Computed values

Ba3Ti2MnO9 [P-3m1, No. 164], point defect V_O^{0} (next to 2 Ti), 45-atom cell, chemical potentials of the pure elements by r2SCAN meta-GGA -> formation enthalpy 3.61 eV
CdI2, point defect V_Cd^{0} in a sheet, 36-atom host supercell by DFT (PBEsol) -> work function 6.33 eV
Zr4VMo5Ir2 [Amm2, No. 38] by DFT (PBEsol) -> enthalpy of formation -0.37 eV atom⁻¹
ScCu4Sn [F-43m], Co substituting for Cu, 1 in 16 by DFT (PBEsol) -> ΔE_sub -0.54 eV
GdFe2B2 [I4/mmm, No. 139], (101) facet, slab thickness = 6.7 Å by HSE06 hybrid DFT -> calculated E_gap 0.00 eV
MgCdZn8Te10 [P1, No. 1], point defect H_i^{0}, 40-atom cell, chemical potentials of the pure elements by r2SCAN meta-GGA (remark: doubtful) -> formation enthalpy 2.13 eV
FeNi5Ga2 [I4/mmm, No. 139] by DFT (PBEsol) -> lowest zone-center optical phonon frequency (negative if imaginary) 153.3 1/cm
antiperovskite Sr3NBi, point defect P_N, substituted fraction x = 1/7 by GW (G0W0@r²SCAN) -> calculated largest energy gap near the Fermi level 0.535 eV, calculated gap between the highest occupied and lowest unoccupied levels 0.535 eV; vs experimental value: undoped Sr3NBi (Pm-3m): band gap 0.89 eV (powder, diffuse reflectance)
AuCu2InS4 [I-42m, No. 121], point defect V_Cu^{0}, 32-atom cell, chemical potentials of the pure elements by r²SCAN+SOC -> formation enthalpy 1.67 eV
BaPdGe3, thin film exposing the (100) face, roughly 9 Å in thickness, outermost Pd sites occupied by Rh by DFT (PBEsol) -> mean distance to the closest neighbouring atom 2.654 angstrom, thickness d from the bottommost to the topmost atom 6.906 angstrom, dNN between a substituted site and the rest of the film 2.399 angstrom
Sn3Si4Ge7 [Imm2, No. 44] by r2SCAN meta-GGA -> a 4.084 angstrom, unit-cell edge length b 4.084 angstrom, unit-cell parameter c 40.75 angstrom
InGa3AlP5 [Cm, No. 8] by DFT (PBEsol) -> enthalpy of formation -0.39 eV atom⁻¹
CdI2-type VBr2 [P-3m1], sheet, 1 layer by r²SCAN+D3(BJ) (remark: not the ground state) -> magnetization M 1.00 μ_B/atom
Sr2Cu6As5 [I4/mmm, No. 139] by r²SCAN+rVV10+SOC (remark: doubtful: it includes the strain energy of another functional's geometry) -> enthalpy of formation -0.46 eV atom⁻¹
AuCu3-type UAl3, point defect Si_Al, substituted fraction x = 1/24 by DFT-LDA (remark: not the ground state) -> ΔE_sub -0.54 eV
Cr2HfVN4 [R3m], (11-20) surface, 7.6 Å film by SOGGA -> density of states within about 0.2 eV of the Fermi energy 0.667 states/eV per atom, spin polarisation of the electronic states near the Fermi level 31.29 %, maximum local spin moment 3.222 μ_B
Cr3Ge [Pm-3n, No. 223] by DFT (PBEsol) -> density of states within about 0.4 eV of the Fermi energy 0.742 states/eV per atom
WVS3Se [P3m1, No. 156], point defect I_S (site 1 of 6), substituted fraction x = 1/18 by HSE06+D3(BJ) (remark: doubtful: the cell isn't fully relaxed) -> ΔE_sub 1.93 eV
Y5Ir3 [P63/mcm], Hf substituting for Y (14-fold site), 1 in 20 by r2SCAN meta-GGA -> a 8.287 angstrom, unit-cell parameter c 6.234 angstrom, doped-site bond distance d_avg, averaged over the 14 nearest neighbours 3.140 angstrom, change in cell volume per atom -0.850 %
TmFe2Si2 [I4/mmm, No. 139] by PBEsol+SOC -> density of states within about 0.2 eV of the Fermi energy 2.446 states/eV per atom, maximum local spin moment 1.258 μ_B, largest orbital moment magnitude on any atom 2.222 μ_B
InAl2B2As5 [Cm, No. 8], (010) facet, slab thickness = 3.8 Å by HISS -> calculated direct band gap 2.519 eV
gunningite (H2ZnSO5), point defect V_Zn^{0}, 36-atom cell, chemical potentials of the pure elements by optB88-vdW (remark: doubtful: it includes the strain energy of another functional's geometry) -> formation enthalpy 6.87 eV
SrPt2InSb [P21/m, No. 11] by r²SCAN+SOC -> density of states within about 0.2 eV of the Fermi energy 0.496 states/eV per atom
Sr2Ga3 [Fdd2], (100) surface, 10.4 Å film by HSE06 hybrid DFT (remark: doubtful: it includes the strain energy of another functional's geometry) -> surface energy σ 0.67 J m⁻²
Zn2OS [I-42d, No. 122], (110) facet, slab thickness = 7.0 Å by DFT (PBEsol) -> ionisation energy 6.02 eV
Pt4Ni4Ge5Si3 [Cm, No. 8], point defect Pt_Ge^{0} (site 1 of 4), 32-atom cell, chemical potentials of the pure elements by mBEEF (remark: doubtful: it includes the strain energy of another functional's geometry) -> formation enthalpy 0.87 eV
Fe6PtPdNi4 [P4mm, No. 99] by PET-OMat-S (machine-learned potential) -> VRH shear modulus G 86.96 GPa, VRH Young's modulus 221.2 GPa, elastic constant C11 318.0 GPa, elastic constant C12 35.40 GPa, elastic constant C13 122.9 GPa, elastic constant C33 257.4 GPa
Hf2Zr2TiSe10 [Cm], sheet, 1 layer by rVV10 -> calculated direct band gap 0.198 eV
La3Pt2NiZnSn2 [Amm2], (010) surface, 6.5 Å film by HSEsol (remark: doubtful: it includes the strain energy of another functional's geometry) -> surface energy σ 1.14 J m⁻²
KReO4 [I41/a], neutral O interstitial, 24-atom cell by DD-r²SCANH -> calculated largest energy gap near the Fermi level 6.662 eV, calculated gap between the highest occupied and lowest unoccupied levels 6.662 eV
RbIrTe2 [R-3m, No. 166], (11-20) facet, slab thickness = 10.3 Å by TASK -> conduction band minimum below the vacuum level 2.36 eV
PbO2 [Pnnm, No. 58], (010) facet, slab thickness = 12.5 Å by r2SCAN meta-GGA -> ionisation energy 7.88 eV